Simulation summary

According to DFT-PBE, orthorhombic Ba2SI2 [Ibam] (-3% uniaxial strain along [010]) has a volume of 46.0 Å³/atom. According to DFT-PBE, rhombohedral GeSi2N4 [R3m] (+1.5% uniaxial strain along [0001]) has a computed band gap of 2.48 eV. At the DFT-PBEsol level, wurtzite AlAs [P63mc] shows a density of 3.692 g/cm³, a lattice constant a of 4.009 Å, a lattice constant c of 6.588 Å and a mean distance from the Al site to its 4 nearest neighbours of 2.460 Å. Experimentally, AlAs (zincblende, F-43m) has a density of 3.7 g/cm³ (298 K). At the DFT-PBE level, a sheet of palladium titanium molybdenum selenide (PdTiMoSe6) (-2.4% biaxial strain in its plane) (remark: doubtful) shows a density of states within about 0.2 eV of the Fermi level of 0.172 states/eV per atom. According to rev-vdW-DF2, trigonal Ge2SbBiS5 [P3m1] has a volume of 22.9 Å³/atom. At the DFT (LDA) level, CrMnS2 [Imm2] shows a net magnetic moment of 1.67 μB/atom. According to MS2, cubic intermetallic GaHg [P213] has a density of states within about 0.2 eV of the Fermi level of 0.439 states/eV per atom. At the DFT-PBE level, tetragonal lead tin titanium oxide (Pb2SnTiO6) [P4mm] (+1.2% uniaxial strain along [110]) shows a lattice constant a of 5.699 Å, a lattice constant c of 4.267 Å, a density of 8.114 g/cm³, a mean distance to the nearest neighbour of 2.068 Å, a shortest distance from Pb to its first shell of neighbours of 2.551 Å and a longest distance from Pb to its first shell of neighbours of 2.902 Å. At the DFT-PBEsol level, rock-salt ZnS shows an energy relative to the P63mc structure of 268.7 meV/atom. At the HSE06@PBE level, orthorhombic LaLuO3 (remark: doubtful: the result may have an error that comes from the set-up or the analysis) shows a computed band gap of 7.52 eV. When it is measured, the optical gap is 5.6 eV (perovskite). At the TASK level, orthorhombic In2AlPAs2 [Imm2] (+3% shear strain between [010] and [001]) shows a computed band gap of 1.74 eV. According to PET-OMat-S (machine-learned potential), alpha-Cr2O3 (-0.5% biaxial strain in the (0001) plane) has an energy relative to the unstrained cell of 0.577 meV/atom and a mean in-plane stress, positive in tension of -1.797 GPa. At the DFT-PBEsol level, TaVSe5 [I4mm] shows a density of 4.098 g/cm³, a mean distance to the nearest neighbour of 2.336 Å, a lattice constant a of 6.580 Å, a lattice constant c of 11.73 Å and a mean distance from the Se site to its 2 nearest neighbours of 2.389 Å. At the DFT-PBEsol level, cubic cesium scandium thallium chloride (Cs2ScTlCl6) [Fm-3m] (+1.6% biaxial strain in the (001) plane) shows a volume of 33.6 Å³/atom. At the LAK level, monoclinic SiGe5P8 [Pm] (remark: doubtful: it includes the strain energy of another functional's geometry) shows a formation energy of 0.23 eV/atom. At the PET-OMAD-S+D3(BJ) (machine-learned potential) level, monoclinic AgSbCl4 [C2/m] shows a volume of 24.7 Å³/atom. At the PW91 level, tetragonal TaSbO5 [I4mm] shows a computed smallest direct gap of 1.478 eV. According to rev-vdW-DF2, rhombohedral lead zinc sulfide (PbZnS2) [R-3m] has a formation energy of -0.56 eV/atom. At the DFT (LDA) level, rhombohedral intermetallic TaTiW5Mo [R3m] shows a density of states within about 0.2 eV of the Fermi level of 0.531 states/eV per atom. According to PET-MAD-S 1.6 (machine-learned potential), orthorhombic niobium tungsten carbide (NbWC2) [Pmm2] has a volume of 11.1 Å³/atom. At the PET-MAD-S 1.6+D3(BJ) (machine-learned potential) level, PbSrTi2O6 [Fm-3m] (-2% uniaxial strain along [001]) shows a volume of 11.8 Å³/atom. At the revPBE level, MnCo3 [R-3m] (-1% biaxial strain in the (0001) plane) shows a computed band gap of 0.00 eV. According to DFT-PBE, tetragonal intermetallic Ru2Co5Ni [P4/mmm] (remark: doubtful: it includes the strain energy of another functional's geometry) has a formation energy of 0.14 eV/atom. According to revPBE, ilmenite-type LiNbO3 has a formation energy of -2.50 eV/atom. As measured, LiNbO3 (R3c) has a formation enthalpy of -1338 kJ/mol. According to MACE-MPA-0 (machine-learned potential), orthorhombic Tl2ClI [Amm2] (remark: without LO-TO splitting) has a highest zone-center phonon frequency of 118 cm-1. At the DFT-r2SCAN level, TaNbO4 [Cmmm] (remark: doubtful: it includes the strain energy of another functional's geometry) shows a formation energy of -2.83 eV/atom. According to PBE+D4, orthorhombic BaBiO2Cl [Cmcm] has a hole mass (harmonic mean over directions) of 2.551 m_e. According to DFT-PBE, orthorhombic titanium tungsten germanide (TiWGe2) [Pmm2] has a density of states within about 0.2 eV of the Fermi level of 0.430 states/eV per atom and a mean Fermi velocity of 5.581 10⁵ m/s. At the WC level, hexagonal hafnium zirconium nitride (Hf5ZrN6) [P-6m2] (-3.6% biaxial strain in the (11-20) plane) shows a density of states within about 0.4 eV of the Fermi level of 0.216 states/eV per atom. At the DFT-PBE level, monoclinic silver oxide (AgO) [P21/c] (-0.8% biaxial strain in the (001) plane) (remark: doubtful: the gap is so narrow that the bands may be crossed or inverted) shows a computed band gap of 0.05 eV. As measured, unstrained AgO (P21/c) has a band gap of 1.1 eV (upper end of a quoted experimental range). At the DFT-PBE level, cubic intermetallic NiPd [Pm-3m] (at 1.5 GPa) shows a mean Fermi velocity of 2.997 10⁵ m/s, a spin polarisation near the Fermi level of -62.25 % and a largest spin moment on one atom of 0.807 μB. According to DFT-PBE, monoclinic PdNi3GeSi3 [Pm] (at 8 GPa) has a density of states within about 0.2 eV of the Fermi level of 0.315 states/eV per atom.